Computed values

## Sr2Ni2SnSi3 [#8], uniaxial strain ε = -1.5% along [100]
r²SCAN results
lattice constant a: 8.699 Å
lattice constant b: 8.351 Å
lattice constant c: 8.893 Å
density: 5.255 g/cm³
mean distance to the nearest neighbour: 2.571 Å
shortest distance from Sr to its first shell of neighbours: 3.116 Å

## Y3GaSe4S2 [P1], +1.2% biaxial strain in the (001) plane
r²SCAN results
lattice constant a: 6.734 Å
lattice constant b: 8.849 Å
lattice constant c: 8.735 Å
density: 4.684 g/cm³
mean distance to the nearest neighbour: 2.561 Å
shortest distance from Ga to its first shell of neighbours: 2.292 Å

## Sb4Te3 [#166]
r²SCAN+D3(BJ) results
lattice constant a: 4.300 Å
lattice constant c: 84.05 Å
density: 6.439 g/cm³
mean distance to the nearest neighbour: 3.000 Å
shortest distance from Te to its first shell of neighbours: 2.998 Å
longest distance from Te to its first shell of neighbours: 3.170 Å
experiment: a = 4.275, c = 83.564 Å (293 K, diffraction)

## LiCd2GaS4 [#82]
HSE results
lattice constant a: 5.643 Å
lattice constant c: 11.34 Å
density: 3.952 g/cm³
mean distance to the nearest neighbour: 2.371 Å
shortest distance from S to its first shell of neighbours: 2.290 Å
longest distance from S to its first shell of neighbours: 2.559 Å

## pre-perovskite PbTiO3 [#87], uniaxial strain ε = -3.6% along [001]
r²SCAN results
lattice constant a: 12.69 Å
lattice constant c: 3.654 Å
density: 6.842 g/cm³
mean distance to the nearest neighbour: 1.913 Å
shortest distance from Pb to its first shell of neighbours: 2.247 Å
longest distance from Pb to its first shell of neighbours: 2.572 Å
experiment: unstrained PbTiO3 (I4/m): a = 12.385, c = 3.82 Å (293 K, synchrotron powder diffraction); unstrained PbTiO3 (P4mm): density = 7.9 g/cm³ (single crystal)

## CaAu4Bi4 [#87]
GGA-PBEsol results
lattice constant a: 9.822 Å
lattice constant c: 4.844 Å
density: 11.82 g/cm³
mean distance to the nearest neighbour: 2.861 Å

## BaYPt4 [#216]
r²SCAN results
lattice constant a: 7.817 Å
density: 14.00 g/cm³
mean distance to the nearest neighbour: 2.916 Å

## Hf2Zr3N4 [#164], pressurized to 6 GPa
r²SCAN results
lattice constant a: 3.194 Å
lattice constant c: 13.10 Å
density: 9.851 g/cm³
mean distance to the nearest neighbour: 2.250 Å
shortest distance from Hf to its first shell of neighbours: 2.214 Å
longest distance from Hf to its first shell of neighbours: 2.235 Å